Relaxed structures from a DFT study of interstitial Fe in InSb (F-43m)

They can include metastable forms and reference structures, such as a clean host or a free molecule. Learned potentials proposed many of the starting structures, and made any amorphous part.

A periodic cell (FeIn27Sb27, net moment 2 μB), relaxed in HSE06 with forces of up to 0.23 eV/Å left:
55
Lattice="9.7811 0 -9.7811 0 9.7811 -9.7811 9.7811 9.7811 0" pbc="T T T"
Sb 14.69 14.651 -17.954
Sb 11.397 11.407 -17.948
Sb 17.883 17.911 -17.885
In 13.067 16.282 -16.332
In 16.246 19.529 -16.275
Sb 11.424 8.155 -14.684
Sb 8.131 11.399 -14.674
Sb 14.723 11.358 -14.738
Sb 11.465 14.638 -14.699
Sb 17.959 14.661 -14.704
Sb 14.637 17.896 -14.622
In 6.573 6.524 -13.07
In 9.798 9.795 -13.06
In 13.088 12.951 -13.107
In 3.303 9.827 -13.031
Fe 12.413 16.075 -12.528
Sb 17.913 11.452 -11.459
Sb 14.705 14.669 -11.482
Sb 11.43 4.899 -11.421
Sb 8.181 8.155 -11.426
Sb 14.682 8.158 -11.419
Sb 11.436 11.413 -11.423
Sb 4.936 11.451 -11.413
Sb 8.173 14.703 -11.413
Sb 11.466 18.13 -11.269
In 3.297 6.504 -9.775
In 9.8 6.521 -9.79
In 6.543 9.783 -9.808
In 13.057 9.785 -9.784
In 16.29 13.012 -9.777
In 9.805 13.058 -9.809
In 19.383 9.833 -9.716
Sb 8.151 4.899 -8.173
Sb 4.93 8.146 -8.171
Sb 11.432 8.148 -8.157
Sb 8.187 11.412 -8.184
Sb 11.433 14.676 -8.167
Sb 14.672 11.411 -8.138
In 3.254 9.76 -6.568
In 6.554 13.029 -6.555
In 9.737 3.231 -6.538
In 3.271 3.272 -6.526
In 0.021 6.525 -6.535
In 6.545 6.524 -6.521
In 9.816 9.798 -6.54
Sb 4.905 4.905 -4.9
Sb 8.189 8.166 -4.911
Sb 11.435 11.417 -4.893
In 0.027 3.276 -3.278
In 6.554 3.297 -3.27
In 3.275 6.53 -3.272
In 6.538 9.761 -3.277
In 9.783 6.586 -3.229
In 3.256 3.252 -0.009
In 6.515 6.519 -0.01

A periodic cell (FeIn27Sb27, net moment 4 μB), relaxed in HSE06 with forces of up to 0.16 eV/Å left:
55
Lattice="9.7811 0 -9.7811 0 9.7811 -9.7811 9.7811 9.7811 0" pbc="T T T"
Sb 14.741 14.649 -17.975
Sb 11.403 11.421 -17.938
Sb 17.912 17.93 -17.887
In 13.052 9.814 -16.303
In 16.216 19.481 -16.268
Sb 11.443 14.566 -14.77
Sb 11.439 8.173 -14.668
Sb 8.1 11.367 -14.682
Sb 14.734 11.397 -14.681
Sb 17.968 14.686 -14.673
Sb 14.558 17.852 -14.607
In 9.794 9.803 -13.056
In 13.051 12.969 -13.068
In 6.558 6.533 -13.042
In 3.232 9.798 -12.989
In 6.527 13.038 -13.047
Fe 12.74 16.198 -13.011
In 9.872 16.26 -13.048
Sb 14.61 14.725 -11.467
Sb 11.437 4.905 -11.413
Sb 8.172 8.169 -11.411
Sb 14.703 8.162 -11.405
Sb 4.909 11.413 -11.402
Sb 11.426 11.402 -11.4
Sb 17.909 11.471 -11.418
Sb 8.188 14.664 -11.443
Sb 11.382 18.012 -11.325
In 9.795 6.521 -9.788
In 6.551 9.799 -9.774
In 13.075 9.789 -9.767
In 3.266 13.042 -9.782
In 9.809 13.06 -9.786
In 16.225 13.055 -9.801
In 6.579 16.309 -9.81
In 3.248 6.589 -9.743
In 19.434 9.836 -9.722
Sb 8.108 4.918 -8.192
Sb 11.424 8.153 -8.161
Sb 4.922 8.184 -8.136
Sb 8.196 11.417 -8.148
Sb 14.682 11.416 -8.125
Sb 11.434 14.682 -8.148
In 9.657 3.203 -6.584
In 13.048 6.452 -6.615
In 3.27 3.264 -6.513
In 0.034 6.54 -6.519
In 6.535 6.541 -6.502
In 9.803 9.771 -6.511
In 6.57 13.046 -6.519
Sb 4.901 4.901 -4.888
Sb 8.21 8.127 -4.866
Sb 11.42 11.413 -4.884
In 0.025 3.272 -3.255
In 3.288 6.542 -3.257
In 6.572 9.766 -3.253

A periodic cell (FeIn27Sb27, charge +4), relaxed in HSE06:
55
Lattice="9.7811 0 -9.7811 0 9.7811 -9.7811 9.7811 9.7811 0" pbc="T T T"
Sb 11.452 11.452 -17.893
Sb 14.701 14.637 -17.943
Sb 17.921 17.953 -17.922
In 9.755 6.551 -16.298
In 13.017 9.773 -16.284
In 16.293 13.028 -16.295
Sb 11.394 8.122 -14.665
Sb 14.681 11.355 -14.677
Sb 17.928 14.641 -14.696
Sb 14.65 17.909 -14.663
Sb 8.165 11.45 -14.621
Sb 11.487 14.722 -14.585
In 6.592 6.544 -13.075
In 9.786 3.295 -13.045
In 13.031 6.54 -13.032
In 9.767 9.773 -13.048
In 16.297 9.774 -13.015
In 13.033 12.926 -13.029
Fe 13.037 16.37 -13.025
Sb 14.575 14.716 -11.471
Sb 11.406 4.886 -11.412
Sb 8.137 8.144 -11.394
Sb 14.667 8.122 -11.401
Sb 4.897 11.409 -11.39
Sb 11.38 11.354 -11.387
Sb 17.901 11.446 -11.44
Sb 8.131 14.639 -11.367
Sb 11.415 17.907 -11.396
In 13.044 3.296 -9.796
In 9.783 6.535 -9.792
In 16.306 6.553 -9.766
In 6.509 9.799 -9.769
In 13.045 9.77 -9.778
In 9.77 13.027 -9.769
In 9.726 0.141 -9.708
In 6.53 3.295 -9.747
In 3.208 6.539 -9.661
Sb 11.388 8.143 -8.151
Sb 14.611 11.445 -8.166
Sb 8.143 4.929 -8.138
Sb 4.893 8.147 -8.13
Sb 8.142 11.382 -8.14
Sb 11.358 14.636 -8.119
In 6.561 0.14 -6.564
In 13.079 6.545 -6.614
In 3.235 3.29 -6.488
In 9.762 3.305 -6.521
In 6.498 6.536 -6.489
In 9.773 9.794 -6.511
Sb 4.87 4.885 -4.875
Sb 8.142 8.142 -4.886
Sb 11.383 11.406 -4.892
In 3.249 0.067 -3.248
In 6.493 3.299 -3.24
In 9.69 6.551 -3.197

A periodic cell (FeIn27Sb27, charge +4, net moment 4 μB), relaxed in HSE06 with forces of up to 0.16 eV/Å left:
55
Lattice="9.7811 0 -9.7811 0 9.7811 -9.7811 9.7811 9.7811 0" pbc="T T T"
Sb 11.451 11.442 -17.898
Sb 14.695 14.643 -17.935
Sb 17.921 17.935 -17.922
In 9.76 6.546 -16.294
In 13.022 9.776 -16.282
In 16.293 13.032 -16.296
Sb 11.394 8.128 -14.665
Sb 14.68 11.367 -14.676
Sb 17.923 14.644 -14.693
Sb 14.676 17.934 -14.686
Sb 8.161 11.441 -14.62
Sb 11.446 14.691 -14.618
In 6.591 6.542 -13.058
In 9.784 3.294 -13.043
In 13.031 6.546 -13.032
In 9.771 9.776 -13.042
In 16.291 9.776 -13.02
In 13.032 12.941 -13.03
Fe 13.041 16.374 -13.021
Sb 11.408 4.885 -11.413
Sb 14.665 8.127 -11.401
Sb 8.14 8.152 -11.389
Sb 4.895 11.407 -11.389
Sb 11.381 11.366 -11.387
Sb 17.903 11.436 -11.441
Sb 8.136 14.642 -11.37
Sb 14.619 14.681 -11.439
Sb 11.383 17.933 -11.378
In 13.042 3.296 -9.792
In 9.788 6.538 -9.796
In 16.301 6.547 -9.768
In 6.509 9.798 -9.769
In 13.04 9.774 -9.78
In 9.769 13.031 -9.767
In 9.709 0.138 -9.695
In 6.548 3.279 -9.73
In 3.225 6.538 -9.674
Sb 11.387 8.148 -8.151
Sb 14.613 11.435 -8.162
Sb 8.142 4.941 -8.138
Sb 4.894 8.152 -8.13
Sb 8.142 11.381 -8.139
Sb 11.364 14.643 -8.128
In 6.578 0.137 -6.578
In 13.061 6.541 -6.603
In 3.237 3.291 -6.491
In 9.745 3.288 -6.538
In 6.492 6.538 -6.486
In 9.774 9.794 -6.51
Sb 4.869 4.884 -4.872
Sb 8.139 8.15 -4.891
Sb 11.385 11.404 -4.891
In 3.251 0.071 -3.247
In 6.494 3.297 -3.241
In 9.69 6.545 -3.216

A periodic cell (FeIn27Sb27, net moment 4 μB), relaxed in HSE06:
55
Lattice="9.7811 0 -9.7811 0 9.7811 -9.7811 9.7811 9.7811 0" pbc="T T T"
In 9.788 9.807 -19.525
In 13.056 13.065 -19.53
In 16.313 16.328 -19.527
Sb 11.432 11.427 -17.899
Sb 14.691 14.691 -17.901
Sb 17.954 17.946 -17.895
In 9.802 6.541 -16.264
In 13.065 9.799 -16.277
In 9.857 13.074 -16.265
In 16.32 13.065 -16.27
In 16.293 19.478 -16.226
Sb 11.461 8.162 -14.656
Sb 8.158 11.435 -14.558
Sb 14.691 11.436 -14.647
Sb 11.429 14.707 -14.615
Sb 17.951 14.693 -14.641
Sb 14.642 17.915 -14.598
In 9.803 3.286 -13.015
In 6.56 6.538 -13
In 9.841 9.737 -13.007
In 3.259 9.816 -12.992
In 16.316 9.81 -13.014
In 13.064 13.048 -13.016
In 6.506 13.08 -12.973
In 9.776 16.334 -13.002
Sb 11.463 4.896 -11.406
Sb 8.168 8.18 -11.365
Sb 14.699 8.157 -11.409
Sb 4.902 11.425 -11.358
Sb 11.421 11.449 -11.387
Sb 17.952 11.432 -11.387
Sb 8.165 14.698 -11.367
Sb 14.66 14.716 -11.388
Sb 11.417 17.958 -11.37
In 6.526 3.305 -9.82
In 9.848 6.534 -9.827
In 13.035 9.749 -9.813
In 3.265 6.556 -9.732
In 6.536 9.798 -9.74
In 9.791 13.063 -9.744
Sb 8.173 4.978 -8.125
Sb 4.912 8.177 -8.115
Sb 11.42 8.173 -8.127
Sb 8.164 11.436 -8.118
Sb 14.625 11.417 -8.107
Sb 11.422 14.694 -8.119
Fe 7.208 2.581 -7.146
In 3.251 3.301 -6.463
In 6.522 6.549 -6.476
In 13.043 6.53 -6.515
In 9.79 9.798 -6.498
Sb 4.935 4.895 -4.871
Sb 8.165 8.183 -4.858
Sb 11.413 11.423 -4.86
In 3.286 6.516 -3.26

A periodic cell (FeIn27Sb27, charge -2, net moment 4 μB), relaxed in HSE06 with forces of up to 0.31 eV/Å left:
55
Lattice="9.7811 0 -9.7811 0 9.7811 -9.7811 9.7811 9.7811 0" pbc="T T T"
In 9.865 9.894 -19.525
In 13.157 13.154 -19.541
In 16.385 16.407 -19.532
Sb 11.516 11.523 -17.915
Sb 14.801 14.743 -17.879
Sb 18.028 18.024 -17.886
In 13.129 16.388 -16.274
In 9.902 6.621 -16.239
In 6.614 9.884 -16.242
Sb 14.867 11.574 -14.736
Sb 18.055 14.718 -14.688
Sb 11.474 8.301 -14.601
Sb 8.278 11.455 -14.586
Sb 11.427 14.85 -14.649
Sb 14.739 18.029 -14.643
In 11.91 11.891 -14.059
Fe 13.925 14.008 -14.04
In 15.88 15.829 -13.263
In 13.092 6.597 -13.037
In 3.321 9.864 -13.015
In 16.359 9.902 -13.037
In 6.593 13.095 -13.033
In 9.651 9.637 -12.798
Sb 7.852 7.83 -11.584
Sb 11.471 4.969 -11.384
Sb 14.736 8.235 -11.404
Sb 4.974 11.473 -11.38
Sb 17.99 11.509 -11.379
Sb 14.241 14.278 -11.433
Sb 8.204 14.741 -11.379
Sb 11.479 18.014 -11.364
Sb 11.343 11.363 -11.297
In 6.567 9.669 -9.866
In 6.471 3.37 -9.837
In 9.708 6.585 -9.836
In 13.104 16.263 -9.823
In 13.062 9.803 -9.737
In 9.822 13.086 -9.732
Sb 8.23 11.33 -8.257
Sb 8.148 4.916 -8.165
Sb 4.905 8.147 -8.178
Sb 11.434 8.118 -8.179
Sb 14.74 11.438 -8.136
Sb 11.45 14.74 -8.112
In 6.777 13.055 -6.617
In 3.316 3.295 -6.528
In 9.843 3.367 -6.511
In 6.559 6.566 -6.525
In 9.858 9.789 -6.532
In 3.394 9.878 -6.506
Sb 4.935 4.935 -4.875
Sb 8.171 8.221 -4.883
Sb 11.464 11.445 -4.894
In 0.086 3.315 -3.25
In 9.801 6.653 -3.209

A periodic cell (FeIn27Sb27, charge -1, net moment 3 μB), relaxed in HSE06 with forces of up to 0.20 eV/Å left:
55
Lattice="9.7811 0 -9.7811 0 9.7811 -9.7811 9.7811 9.7811 0" pbc="T T T"
Sb 11.394 11.424 -17.951
Sb 14.73 14.661 -17.985
Sb 17.932 17.936 -17.908
In 16.215 19.432 -16.279
Sb 11.431 14.576 -14.768
Sb 11.429 8.171 -14.67
Sb 8.092 11.354 -14.689
Sb 14.709 11.398 -14.702
Sb 17.96 14.701 -14.702
Sb 14.557 17.836 -14.582
In 13.059 12.975 -13.073
Fe 12.522 16.416 -13.14
In 6.55 6.518 -13.04
In 3.246 9.791 -12.979
In 9.778 9.799 -13.048
In 6.555 13.039 -13.042
In 9.812 16.305 -12.993
Sb 11.433 4.907 -11.42
Sb 8.167 8.158 -11.408
Sb 14.69 8.176 -11.402
Sb 4.933 11.414 -11.4
Sb 11.424 11.403 -11.402
Sb 17.931 11.476 -11.449
Sb 8.194 14.66 -11.398
Sb 14.675 14.674 -11.448
Sb 11.434 18.025 -11.271
In 9.795 6.521 -9.783
In 6.561 9.791 -9.758
In 13.062 9.803 -9.755
In 9.817 13.037 -9.762
In 16.267 13.032 -9.808
In 3.319 6.516 -9.749
In 19.425 9.841 -9.748
Sb 8.126 4.915 -8.175
Sb 11.424 8.156 -8.151
Sb 4.934 8.163 -8.128
Sb 8.201 11.409 -8.122
Sb 14.714 11.407 -8.122
Sb 11.458 14.668 -8.141
In 9.678 3.202 -6.553
In 13.037 6.444 -6.607
In 3.296 3.243 -6.515
In 0.043 6.541 -6.547
In 6.548 6.528 -6.489
In 3.252 9.795 -6.549
In 9.804 9.757 -6.49
In 6.546 13.052 -6.531
Sb 4.91 4.895 -4.874
Sb 11.44 11.407 -4.881
Sb 8.188 8.141 -4.849
In 0.025 3.291 -3.295
In 3.286 6.545 -3.26
In 6.541 9.788 -3.263
In 3.265 3.251 -0.015
In 6.564 6.538 -0.03

A periodic cell (FeIn27Sb27, charge +4, net moment 4 μB), relaxed in HSE06 with forces of up to 0.15 eV/Å left:
55
Lattice="9.7811 0 -9.7811 0 9.7811 -9.7811 9.7811 9.7811 0" pbc="T T T"
Sb 11.491 11.459 -17.85
Sb 14.72 14.693 -17.937
Sb 17.989 17.975 -17.854
Fe 13.123 13.161 -16.242
Sb 14.666 11.423 -14.678
Sb 11.419 8.124 -14.622
Sb 8.161 11.4 -14.622
Sb 11.41 14.678 -14.635
Sb 17.96 14.689 -14.624
Sb 14.709 17.935 -14.632
In 6.556 6.565 -13.005
In 9.809 9.809 -13.016
In 16.389 9.814 -12.962
In 6.545 13.082 -13.016
In 13.049 13.075 -12.931
Sb 11.423 4.92 -11.391
Sb 8.177 8.167 -11.383
Sb 14.668 8.19 -11.395
Sb 4.937 11.404 -11.4
Sb 11.414 11.402 -11.372
Sb 17.976 11.48 -11.368
Sb 8.181 14.675 -11.389
Sb 14.715 14.689 -11.383
Sb 11.486 17.969 -11.363
In 9.802 0.042 -9.767
In 9.803 6.57 -9.758
In 6.544 9.813 -9.753
In 9.808 13.08 -9.755
In 6.525 3.294 -9.733
In 3.28 6.525 -9.749
In 13.062 9.828 -9.736
Sb 8.168 4.916 -8.144
Sb 4.934 8.127 -8.148
Sb 11.425 8.164 -8.135
Sb 8.185 11.407 -8.147
Sb 14.689 11.42 -8.113
Sb 11.436 14.663 -8.123
In 6.526 0.041 -6.483
In 3.288 3.299 -6.49
In 9.707 3.297 -6.478
In 0.033 6.526 -6.495
In 6.543 6.54 -6.486
In 13.066 6.602 -6.496
In 3.288 9.688 -6.491
In 9.825 9.833 -6.502
In 6.627 13.08 -6.511
Sb 4.919 4.889 -4.865
Sb 8.166 8.186 -4.904
Sb 11.447 11.421 -4.869
In 3.296 0.042 -3.253
In 0.051 3.298 -3.25
In 3.306 6.541 -3.234
In 9.751 6.658 -3.162
In 3.306 3.303 -0.064
In 6.639 6.666 -0.038

A periodic cell (FeIn27Sb27, charge +2, net moment 4 μB), relaxed in DD-RSH-CAM:
55
Lattice="9.7811 0 -9.7811 0 9.7811 -9.7811 9.7811 9.7811 0" pbc="T T T"
Sb 11.461 11.431 -17.909
Sb 14.692 14.645 -17.95
Sb 17.932 17.913 -17.932
Sb 11.412 8.123 -14.672
Sb 14.691 11.368 -14.695
Sb 17.945 14.642 -14.696
Sb 14.71 17.948 -14.715
Sb 8.177 11.432 -14.622
Sb 11.443 14.675 -14.642
In 6.61 6.516 -13.057
In 9.791 9.742 -13.051
In 13.042 12.903 -13.04
Fe 13.066 16.419 -13.014
Sb 17.911 11.427 -11.453
Sb 11.418 4.884 -11.424
Sb 14.67 8.126 -11.416
Sb 8.154 8.159 -11.393
Sb 4.905 11.403 -11.397
Sb 11.389 11.366 -11.391
Sb 8.135 14.641 -11.389
Sb 14.651 14.654 -11.434
Sb 11.361 17.945 -11.379
In 9.806 6.515 -9.807
In 13.056 9.748 -9.791
In 6.532 9.787 -9.771
In 9.784 13.025 -9.783
In 9.706 0.117 -9.695
In 6.576 3.246 -9.723
In 3.244 6.518 -9.695
Sb 11.392 8.162 -8.162
Sb 14.628 11.428 -8.169
Sb 8.158 4.949 -8.145
Sb 4.907 8.159 -8.15
Sb 8.152 11.416 -8.15
Sb 11.388 14.644 -8.14
In 6.608 0.121 -6.596
In 9.748 3.253 -6.556
In 13.058 6.523 -6.615
In 3.255 3.268 -6.503
In 0.003 6.517 -6.518
In 6.495 6.517 -6.5
In 3.25 9.743 -6.511
In 9.774 9.785 -6.529
In 6.518 13.028 -6.52
Sb 4.881 4.885 -4.886
Sb 8.141 8.162 -4.913
Sb 11.396 11.406 -4.907
In 3.259 0.058 -3.261
In 0.016 3.264 -3.264
In 6.498 3.267 -3.257
In 3.261 6.51 -3.261
In 9.684 6.516 -3.249
In 6.511 9.748 -3.249
In 3.264 3.268 -0.023
In 6.518 6.521 -0.005

A periodic cell (FeIn27Sb27, charge +1, net moment 3 μB), relaxed in DD-RSH-CAM with forces of up to 0.11 eV/Å left:
55
Lattice="9.7811 0 -9.7811 0 9.7811 -9.7811 9.7811 9.7811 0" pbc="T T T"
In 9.797 9.783 -19.541
In 13.056 13.048 -19.519
In 16.308 16.295 -19.528
Sb 11.426 11.406 -17.908
Sb 14.682 14.677 -17.898
Sb 17.954 17.921 -17.916
In 9.787 6.521 -16.262
In 13.078 9.798 -16.279
In 9.884 13.076 -16.257
In 16.315 13.056 -16.269
In 13.056 16.31 -16.283
In 16.301 19.452 -16.249
Sb 11.437 8.16 -14.673
Sb 8.136 11.422 -14.577
Sb 14.687 11.427 -14.644
Sb 11.436 14.715 -14.61
Sb 17.936 14.684 -14.637
Sb 14.648 17.921 -14.605
In 9.771 3.273 -13.005
In 6.545 6.534 -13.004
In 13.043 6.559 -12.997
In 9.86 9.767 -13.001
In 16.318 9.8 -13.026
In 13.064 13.051 -13.017
In 9.78 16.334 -13.001
Sb 11.441 4.877 -11.398
Sb 8.169 8.177 -11.391
Sb 14.713 8.159 -11.388
Sb 4.902 11.429 -11.368
Sb 17.939 11.415 -11.376
Sb 11.43 11.45 -11.374
Sb 8.174 14.691 -11.373
Sb 14.65 14.719 -11.39
Sb 11.432 17.953 -11.391
In 6.518 3.311 -9.827
In 9.869 6.568 -9.811
In 6.55 9.807 -9.755
In 13.06 9.772 -9.796
In 3.258 6.555 -9.731
In 9.788 13.057 -9.737
Sb 8.187 4.982 -8.135
Sb 4.914 8.177 -8.136
Sb 11.44 8.182 -8.114
Sb 8.162 11.432 -8.117
Sb 14.625 11.434 -8.076
Sb 11.416 14.693 -8.121
Fe 7.234 2.551 -7.181
In 6.527 6.574 -6.478
In 9.799 9.811 -6.498
In 3.233 3.322 -6.436
Sb 4.902 4.94 -4.85
Sb 8.178 8.182 -4.864
Sb 11.404 11.435 -4.848
In 3.268 0.047 -3.225
In 6.497 3.316 -3.191

A periodic cell (FeIn27Sb27, net moment 2 μB), relaxed in DD-RSH-CAM with forces of up to 0.15 eV/Å left:
55
Lattice="9.7811 0 -9.7811 0 9.7811 -9.7811 9.7811 9.7811 0" pbc="T T T"
Sb 14.75 14.648 -17.989
Sb 11.409 11.413 -17.94
Sb 17.866 17.92 -17.863
In 16.169 19.456 -16.222
Sb 11.49 14.529 -14.832
Sb 11.424 8.166 -14.675
Sb 8.086 11.351 -14.675
Sb 14.748 11.367 -14.714
Sb 17.988 14.675 -14.694
Sb 14.54 17.805 -14.53
In 13.094 12.949 -13.103
In 6.617 6.519 -13.031
In 3.255 9.835 -12.956
In 9.793 9.801 -13.049
In 9.779 16.283 -13.02
Fe 12.476 16.261 -13.004
Sb 14.653 14.701 -11.484
Sb 11.435 4.9 -11.418
Sb 8.191 8.171 -11.389
Sb 14.674 8.172 -11.413
Sb 4.944 11.433 -11.386
Sb 11.43 11.423 -11.422
Sb 17.912 11.462 -11.432
Sb 8.164 14.671 -11.412
Sb 11.376 18.092 -11.273
In 9.814 6.519 -9.774
In 3.291 6.581 -9.806
In 6.568 9.801 -9.754
In 13.057 9.813 -9.774
In 16.25 13.048 -9.791
In 9.819 13.068 -9.788
In 9.6 0.074 -9.662
Sb 8.132 4.91 -8.178
Sb 4.933 8.16 -8.151
Sb 11.439 8.159 -8.152
Sb 11.456 14.702 -8.181
Sb 8.221 11.422 -8.143
Sb 14.689 11.405 -8.119
In 9.669 3.175 -6.566
In 13.084 6.457 -6.633
In 3.28 3.28 -6.534
In 0.042 6.535 -6.547
In 6.547 6.532 -6.505
In 3.268 9.782 -6.54
In 9.82 9.773 -6.5
In 6.571 13.046 -6.531
Sb 4.905 4.902 -4.89
Sb 8.194 8.143 -4.878
Sb 11.449 11.418 -4.892
In 0.037 3.262 -3.268
In 6.542 3.272 -3.269
In 3.28 6.538 -3.267
In 6.559 9.76 -3.255
In 3.266 3.262 -0.004
In 6.548 6.54 -0.042

A periodic cell (FeIn27Sb27, net moment 4 μB), relaxed in DD-RSH-CAM with forces of up to 0.10 eV/Å left:
55
Lattice="9.7811 0 -9.7811 0 9.7811 -9.7811 9.7811 9.7811 0" pbc="T T T"
Sb 14.764 14.631 -17.991
Sb 11.403 11.417 -17.937
Sb 17.882 17.928 -17.878
In 16.204 19.492 -16.25
Sb 11.502 14.526 -14.863
Sb 11.429 8.163 -14.674
Sb 8.094 11.366 -14.667
Sb 14.75 11.372 -14.707
Sb 17.968 14.678 -14.676
Sb 14.555 17.835 -14.594
In 9.795 9.797 -13.051
In 13.09 12.953 -13.109
Fe 12.536 16.269 -13.057
In 6.566 6.519 -13.03
In 3.257 9.835 -12.964
In 6.535 13.052 -13.034
In 9.779 16.263 -13.023
Sb 11.437 4.899 -11.413
Sb 8.181 8.163 -11.409
Sb 14.676 8.167 -11.407
Sb 4.938 11.424 -11.385
Sb 11.428 11.421 -11.428
Sb 17.907 11.46 -11.431
Sb 8.154 14.672 -11.4
Sb 14.626 14.703 -11.443
Sb 11.384 18.068 -11.277
In 9.807 6.526 -9.781
In 6.575 9.797 -9.764
In 13.052 9.808 -9.779
In 3.266 13.036 -9.781
In 9.815 13.061 -9.794
In 16.257 13.06 -9.797
In 9.627 0.077 -9.685
In 3.281 6.581 -9.733
Sb 8.13 4.916 -8.179
Sb 11.438 8.157 -8.159
Sb 11.431 14.688 -8.152
Sb 4.94 8.179 -8.131
Sb 8.228 11.408 -8.144
Sb 14.683 11.414 -8.135
In 13.086 6.439 -6.661
In 9.668 3.186 -6.571
In 3.278 3.273 -6.519
In 0.025 6.537 -6.527
In 6.549 6.536 -6.497
In 3.264 9.794 -6.532
In 9.822 9.763 -6.496
In 6.585 13.034 -6.529
Sb 4.908 4.899 -4.888
Sb 8.193 8.146 -4.863
Sb 11.438 11.418 -4.884
In 0.03 3.269 -3.26
In 3.282 6.534 -3.263
In 6.551 9.759 -3.252
In 6.546 6.537 -0.03

A periodic cell (FeIn27Sb27, charge +4), relaxed in DD-RSH-CAM:
55
Lattice="9.7811 0 -9.7811 0 9.7811 -9.7811 9.7811 9.7811 0" pbc="T T T"
Sb 11.455 11.439 -17.903
Sb 14.694 14.651 -17.919
Sb 17.921 17.946 -17.923
In 9.764 6.548 -16.307
In 13.021 9.767 -16.284
In 16.293 13.03 -16.291
Sb 11.396 8.12 -14.666
Sb 14.673 11.367 -14.676
Sb 17.937 14.642 -14.702
Sb 14.695 17.953 -14.678
Sb 8.161 11.438 -14.616
Sb 11.409 14.677 -14.624
In 6.606 6.53 -13.06
In 9.785 3.296 -13.042
In 13.031 6.538 -13.032
In 9.779 9.772 -13.045
In 16.283 9.776 -13.018
In 13.031 12.951 -13.027
Fe 13.039 16.371 -13.021
Sb 11.408 4.883 -11.41
Sb 14.664 8.121 -11.4
Sb 8.147 8.153 -11.39
Sb 4.899 11.415 -11.38
Sb 11.385 11.363 -11.386
Sb 17.903 11.434 -11.444
Sb 8.123 14.643 -11.362
Sb 14.655 14.669 -11.431
Sb 11.369 17.952 -11.383
In 13.05 3.308 -9.785
In 9.794 6.541 -9.794
In 16.297 6.551 -9.757
In 6.516 9.799 -9.768
In 13.042 9.766 -9.776
In 9.768 13.031 -9.773
In 9.713 0.136 -9.703
In 6.556 3.259 -9.717
In 3.225 6.542 -9.698
Sb 14.61 11.433 -8.157
Sb 8.143 4.943 -8.138
Sb 4.891 8.15 -8.139
Sb 11.39 8.146 -8.142
Sb 8.141 11.389 -8.139
Sb 11.366 14.649 -8.143
In 6.574 0.134 -6.572
In 9.736 3.265 -6.554
In 13.06 6.547 -6.577
In 3.23 3.301 -6.498
In 6.487 6.541 -6.488
In 9.767 9.795 -6.511
Sb 4.868 4.882 -4.876
Sb 8.13 8.152 -4.891
Sb 11.382 11.411 -4.899
In 3.252 0.09 -3.248
In 6.494 3.299 -3.242
In 9.675 6.534 -3.22

A periodic cell (FeIn27Sb27, net moment 2 μB), relaxed in DD-RSH-CAM with forces of up to 0.11 eV/Å left:
55
Lattice="9.7811 0 -9.7811 0 9.7811 -9.7811 9.7811 9.7811 0" pbc="T T T"
In 13.051 13.057 -19.521
In 16.314 16.323 -19.525
Sb 11.417 11.418 -17.909
Sb 14.692 14.689 -17.903
Sb 17.958 17.953 -17.905
In 9.794 6.541 -16.265
In 13.061 9.802 -16.284
In 9.852 13.084 -16.273
In 16.319 13.062 -16.271
In 13.052 16.306 -16.288
In 16.295 19.461 -16.216
Sb 11.449 8.169 -14.659
Sb 14.689 11.432 -14.65
Sb 11.431 14.701 -14.625
Sb 17.948 14.692 -14.642
Sb 14.652 17.904 -14.594
Sb 8.151 11.434 -14.549
In 9.783 3.282 -13.006
In 6.556 6.526 -12.994
In 13.046 6.535 -13.021
In 3.273 9.82 -13.007
In 9.843 9.753 -13.003
In 16.314 9.802 -13.027
In 13.067 13.054 -13.02
In 9.784 16.324 -13.01
Sb 11.453 4.891 -11.399
Sb 8.167 8.187 -11.375
Sb 14.703 8.159 -11.401
Sb 4.9 11.432 -11.361
Sb 17.953 11.409 -11.381
Sb 11.424 11.461 -11.383
Sb 8.171 14.702 -11.366
Sb 14.674 14.697 -11.381
Sb 11.448 17.936 -11.391
In 9.867 6.57 -9.824
In 0.034 9.772 -9.774
In 13.033 9.754 -9.817
In 16.308 13.064 -9.814
In 3.279 6.537 -9.733
In 6.537 9.802 -9.745
In 9.791 13.066 -9.74
Sb 8.189 5.003 -8.155
Sb 4.913 8.176 -8.12
Sb 11.436 8.185 -8.111
Sb 8.166 11.437 -8.119
Sb 14.602 11.395 -8.089
Sb 11.421 14.698 -8.117
Fe 7.177 2.603 -7.142
In 6.523 6.549 -6.479
In 9.791 9.807 -6.494
In 3.241 3.311 -6.448
Sb 4.919 4.915 -4.861
Sb 8.173 8.177 -4.862
Sb 11.409 11.432 -4.848
In 6.496 3.315 -3.188
